DFT results

NiMg2O3 (P-3m1, No. 164); LDA; largest spin moment on one atom: 1.512 μB
VAlGaInAs4 (Pm, No. 6); HSE06; largest spin moment on one atom: 1.976 μB
PuCs2Cl6 (P-3m1, No. 164); HSE06; largest spin moment on one atom: 4.244 μB
V2MgBr6 (C2/m, No. 12); HISS (remark: not the ground state); largest spin moment on one atom: 2.742 μB
Ga2MnS2O2 (C2, No. 5); PBEsol (remark: not the ground state; doubtful: two programs disagree under PBEsol); largest spin moment on one atom: 4.020 μB
Hf6Nb2VIn3 (Cmmm); PBEsol+SOC (remark: doubtful); largest spin moment on one atom: 0.965 μB
AlCrS3 (Cmc21, No. 36); rVV10; largest spin moment on one atom: 2.797 μB
Mn5Hg3S8 (P3m1); EV93 (remark: not the ground state); largest spin moment on one atom: 4.425 μB
MnScAgCl6 (P312, No. 149); HSE06; largest spin moment on one atom: 4.618 μB
EuPo (Fm-3m, No. 225); HSE12; largest spin moment on one atom: 7.003 μB
CoGa2S4 (I-4); r²SCAN; largest spin moment on one atom: 2.403 μB
LiFeBa2 (R3m, No. 160); SCAN+rVV10; largest spin moment on one atom: 2.623 μB
ilmenite TiNiO3, +3% uniaxial strain parallel to [1-100]; HSE06 (remark: not the ground state); largest spin moment on one atom: 1.741 μB; energy relative to the unstrained cell: 6.994 meV/atom; uniaxial stress, positive in tension: 7.430 GPa [measured: unstrained TiNiO3 (R-3): ordered moment 2.25 μB (powder, for Ni, neutron diffraction)]
GdFClI (R3m, No. 160); HISS; largest spin moment on one atom: 6.962 μB
NiMg3O4 (Pm-3m, No. 221), +1.5% uniaxial strain parallel to [110]; r2SCAN+rVV10; largest spin moment on one atom: 1.573 μB; energy relative to the unstrained cell: 2.007 meV/atom; uniaxial stress, positive in tension: 4.656 GPa
Bi2CeLi3 (P-3m1, No. 164), (10-10) in-plane biaxial strain of +0.75%; WC; largest spin moment on one atom: 0.958 μB
GaGdO3 (R-3c, No. 167), with the lattice vectors of GdAlO3; TASK; largest spin moment on one atom: 6.752 μB
ZnCrF6 (R-3), -2.4% uniaxial strain along [0001]; PBEsol+SOC; largest spin moment on one atom: 1.896 μB; largest orbital moment on one atom, in size: 0.144 μB
InFeF6 (P-1); r2SCANh; largest spin moment on one atom: 4.358 μB
BiOsBa2O6 (R-3, No. 148); PBEsol (remark: not the ground state); largest spin moment on one atom: 1.501 μB
CuCrO2 (Cmcm), -1.5% uniaxial strain along [100]; LDA; largest spin moment on one atom: 2.828 μB [measured: CuCrO2 (R-3m): ordered moment 2.8 μB (for Cr, give or take 0.2, the largest moment of an elliptical helix, at 5 K, by neutron diffraction, on a single crystal)]
NbVF6 (I4/mmm), +0.5% uniaxial strain along [110]; HSE06; largest spin moment on one atom: 2.406 μB; energy relative to the unstrained cell: 0.285 meV/atom; uniaxial stress, positive in tension: 1.117 GPa
Mn2SrCl6 (P-31m, No. 162); r²SCAN (remark: doubtful); largest spin moment on one atom: 4.576 μB
NiCuO2 (C2/m, No. 12); r²SCAN (remark: doubtful); largest spin moment on one atom: 1.555 μB